Simulation summary

Formula; Symmetry; Case; Functional; Remark; Result; measured
L12 Pt3Zr; Pm-3m, cubic; -; LDA; doubtful; avg. Fermi velocity v_F 3.842 10⁵ m/s; -
titanium(II) oxide; P-62m, hexagonal; -; MACE-MPA-0 (machine-learned potential); -; cell volume per atom 10.3 Å3/atom; TiO (Fm-3m): volume 9.89 Å³/atom (diffraction)
stillwellite-type lead borophosphate; -; at 3 GPa; GGA-PBEsol; -; cell volume per atom 11.5 Å3/atom; PbBPO5 (P3121) at ambient pressure: volume 11.55 Å³/atom (diffraction)
Co7Cu; P-6m2, hexagonal; -; SevenNet-l3i5 (machine-learned potential); without LO-TO splitting; highest phonon wavenumber at q = 0 (without LO–TO splitting) 247 cm^-1; -
PtSnTiSe6; P3m1, trigonal; -; LDA; -; computed E_g 0.00 eV; -
NaLiCa2Cl6; R3; -; r²SCAN; -; computed E_g (direct) 6.485 eV; -
GaAl2Sc2N5; R-3m, rhombohedral; -; r2SCAN+rVV10; -; harmonic average of the effective mass of holes over crystal directions 0.681 m_0; -
Ni9Y2Mg; R3m, rhombohedral; -0.75% biaxial strain in the (10-10) plane; GGA-PBEsol; -; "length of lattice vector c 23.49 angstrom; density ρ 7.636 g cm⁻³; mean nearest-neighbour (NN) spacing 2.487 angstrom; smallest first-neighbour distance of nickel 2.380 angstrom; longest center-to-vertex distance in the Ni coordination polyhedron 2.443 angstrom; strain along the (10-10) plane normal 0.686 %"; -
TlAs2; P6/mmm; -; LDA; without LO-TO splitting; highest phonon wavenumber at q = 0 (without LO–TO splitting) 98 cm^-1; -
Na2SiSe3; Cmc21; +1% biaxial strain in the (001) plane; PET-OMat-S+D3(BJ) (machine-learned potential); -; cell volume per atom 27.4 Å3/atom; -
PtNi3Nb8; C2/m, monoclinic; -; MACE-MPA-0 (machine-learned potential); -; cell volume per atom 16.1 Å3/atom; -
In2BP2As; Cm, monoclinic; -; r²SCAN; -; "density ρ 4.965 g cm⁻³; mean nearest-neighbour (NN) spacing 2.211 angstrom; unit cell dimension a 12.95 angstrom; b 3.815 angstrom; length of lattice vector c 5.663 angstrom; cell angle beta (conventional cell) 115.5 deg"; -
Hg3Mg2S4Se; I-4m2, tetragonal; -; HSE; -; computed E_g (direct) 1.465 eV; -
Rh3Mn2In; P4/mmm, tetragonal; -0.8% uniaxial strain along [001]; BLYP; -; "DOS within ~0.2 eV of E_F 0.630 states/eV per atom; spin polarization near the Fermi level 70.68 %; highest spin magnetic moment among all atomic sites 3.409 μ_B"; -
Hf2MoMn3; R-3m; -; PBEsol+DMFT; -; "maximum PM-phase persistent d-shell moment 1.025 μ_B; maximum equal-time d-shell moment 2.292 μ_B; m*/m_band 2.046"; -
PbPtO4; P2/m; -; GGA-PBEsol; -; "DOS within ~0.2 eV of E_F 0.057 states/eV per atom; G_Hill 59.03 GPa; Hill-averaged Young's modulus 155.5 GPa; ν_VRH 0.317; speed of sound (longitudinal, polycrystalline) 4.593 km/s; polycrystalline transverse sound velocity 2.377 km/s"; -
C4H10N2O4; P212121, orthorhombic; at 8 GPa; r2SCAN+D3(BJ); -; lowest Γ-point phonon frequency excluding acoustic modes (imaginary reported as negative) 51.37 cm^-1; -
Fe6Ga2Al; C2/m; -; HSE; -; "DOS within ~0.2 eV of E_F 0.225 states/eV per atom; spin polarization near the Fermi level -16.62 %; highest spin magnetic moment among all atomic sites 2.919 μ_B"; -
RuTlAgF6; F-43m, cubic; -; SOGGA11; doubtful: it includes the strain energy of another functional's geometry; E_f -1.38 eV per atom; -
Rh4Sb4SeS3; R3; -1.5% biaxial strain in the (0001) plane; HSE; -; "unit cell dimension a 8.467 angstrom; length of lattice vector c 10.56 angstrom; density ρ 8.162 g cm⁻³; mean nearest-neighbour (NN) spacing 2.462 angstrom; smallest first-neighbour distance of antimony 2.480 angstrom; longest center-to-vertex distance in the Sb coordination polyhedron 2.588 angstrom"; -
Lu4AsTe3; Cmmm, orthorhombic; -; PET-OMAD-S (machine-learned potential); -; cell volume per atom 26.1 Å3/atom; -
LuAlC; Cmcm; on the lattice of YAlC; r²SCAN; -; DOS within ~0.2 eV of E_F 0.112 states/eV per atom; -
Ni6Ti7; R-3m, rhombohedral; +1.5% biaxial strain in the (0001) plane, other dimensions held; GGA-PBEsol; -; computed E_g 0.00 eV; -
C18H16N4O2; P-1, triclinic; at 2 GPa; GLLB-SC; -; computed E_g 2.35 eV; -
MnCo3Pt2Ni2; P-4m2; -; LDA; -; cell volume per atom 11.5 Å3/atom; -
bismuth oxytelluride; I4/mmm, tetragonal; -; SevenNet-0 (machine-learned potential); -; "G_Hill 30.52 GPa; Hill-averaged Young's modulus 79.10 GPa; C11 112.9 GPa; C12 65.38 GPa; C13 40.63 GPa; C33 80.57 GPa"; -
Pd2CaGeSi; P4/nmm, tetragonal; -; MACE-MPA-0 (machine-learned potential); -; bulk modulus K 92 GPa; -
GaLi2Ca; Fm-3m, cubic; -; HSE; -; "DOS within ~0.2 eV of E_F 0.555 states/eV per atom; avg. Fermi velocity v_F 4.778 10⁵ m/s; G_Hill 13.84 GPa; Hill-averaged Young's modulus 36.02 GPa; ν_VRH 0.301; speed of sound (longitudinal, polycrystalline) 4.362 km/s"; -
In3AuPd12; P4/mmm, tetragonal; -; PET-OMat-S (machine-learned potential); -; "G_Hill 33.99 GPa; Hill-averaged Young's modulus 94.53 GPa; C11 163.1 GPa; C12 133.8 GPa; C13 134.9 GPa; C33 162.3 GPa"; -
Pd2V2GeSi; Pmc21, orthorhombic; on the lattice of Ta2Pd2GeSi; r2SCAN+D3(BJ)-ATM; -; "DOS within ~0.4 eV of E_F 0.733 states/eV per atom; spin polarization near the Fermi level 20.99 %; highest spin magnetic moment among all atomic sites 1.671 μ_B"; -
MnLi2Cl4; I-4, tetragonal; -; sX-LDA; -; "harmonic average of the effective mass of holes over crystal directions 1.546 m_0; highest spin magnetic moment among all atomic sites 4.687 μ_B"; -
Bi2S2Te; Immm, orthorhombic; -; rev-vdW-DF2; -; "G_Hill 9.19 GPa; Hill-averaged Young's modulus 25.36 GPa; ν_VRH 0.379; speed of sound (longitudinal, polycrystalline) 2.814 km/s; polycrystalline transverse sound velocity 1.240 km/s"; -